DFT results

Compound & Symmetry & System & Theory & Remark & Computed VBM–CBM gap [eV] & experiment \\
\hline
RaBi2O6 & P-31m & - & r2SCANh & - & 2.6 & - \\
Ir2Ni & P-3m1 & (11-20) biaxial strain, ε∥ = +1.5%, ε⊥ = 0 & GGA-PBEsol & - & 0.0 & - \\
Zr2Pt3S5Se5 & P3m1 & - & HSE06+D3 & - & 0.6 & - \\
I2Br & C2 & ε_[100] = -1%, uniaxial & rev-vdW-DF2 & - & 1.0 & - \\
Hf2ZrPbO8 & P-42m & - & HSE & - & 3.8 & - \\
body-centered cubic V & - & under uniaxial strain of +2.25% in the [111] direction, other dimensions fixed & HSE & - & 0.0 & unstrained V (Im-3m): band gap = 0 eV (a metal, no gap) \\
ZnInPO & Pmc21 & - & WC & - & 0.0 & - \\
Ba2CdS3 & Pnma & - & GGA-PBEsol & - & 2.0 & - \\
SnTe3 & P4/nmm & - & GGA-PBEsol & - & 0.0 & - \\
C4Cl4S3 & P-1 & - & HISS+SOC & - & 3.6 & - \\
K2CaI4 & I4/mmm & - & DD-PBE0 & - & 5.5 & - \\
Sc2Ta2BC2 & P1 & - & HSE03 & - & 0.0 & - \\
ZrMo2SnSe8 & P2/m & under 1 GPa & HSE & - & 0.0 & - \\
Cd3NbAu4 & P4/mmm & using the Mg3NbAu4 cell parameters & HSE & - & 0.0 & - \\
TaAgGa2 & P4/mmm & using the TaCuGa2 cell parameters & AM05 & - & 0.0 & - \\
HfSSe & P63mc & - & GW (G0W0 from r2SCAN) & - & 1.7 & - \\
YSi2 & P6/mmm & ε_[0001] = -1%, uniaxial & GGA-PBEsol & - & 0.0 & unstrained YSi2 (phase not stated): band gap = 0 eV (metallic, no gap) \\
ScGaO3 & R-3 & using the ScAlO3 cell parameters & HSE & - & 6.7 & - \\
ZnGaNO & Pca21 & ε_[100] = +3%, uniaxial & DSH & - & 3.0 & - \\
NiMoF6 & R-3 & ε_[0001] = -1.2%, uniaxial & evGW@r2SCAN & - & 4.4 & - \\
CsCl-type LaSb & Pm-3m & - & HSE12 & - & 0.0 & LaSb (NaCl type, Fm-3m): band gap = 0 eV (a metal, no gap) \\
CuO & P4/nmm & - & LDA & - & 0.0 & - \\
C16H11N3 & P-1 & - & HSE06+D3 & - & 2.6 & - \\
Sr6SnSiNF & F-43m & - & HSE & - & 0.4 & - \\
ordered Sn0.5Ge0.5S0.5Te0.5 & Pm & ε_[010] = +1.5%, uniaxial & HSE & - & 0.9 & - \\
CoAlCl6 & C2/m & - & DSH & - & 5.2 & - \\
Li9NTe3 & Pm-3m & - & AM05 & - & 1.9 & - \\
SiO2 & Imma & - & HSE & - & 4.1 & SiO2 (amorphous, fused silica): band gap = 9.0 eV (298 K) \\
SrGeF & R-3m & shear strain of +6.75% between the [1-100] and [11-20] directions & r2SCAN+D3(BJ) & - & 0.6 & - \\
ordered Zn1.5Cd0.5GaNO2 & P1 & under uniaxial strain of +1.5% in the [100] direction, other dimensions fixed & HSE & - & 2.1 & - \\
Fe3PdNi12 & P4/mmm & - & HISS & doubtful: the cell isn't fully relaxed & 0.0 & - \\
YTeF & P4/nmm & - & GGA-PBEsol & - & 0.3 & - \\